Formula & Symmetry & Theory & Mean atomic volume [Å³ per atom] & measured \\
\hline
NbSe2 & C2/m & rVV10 & 22.6 & NbSe2 (P-6m2): volume = 22.24 Å³/atom (diffraction) \\
CoNi2Si3P6 & C2 & DFT-HSE06 & 16.4 & - \\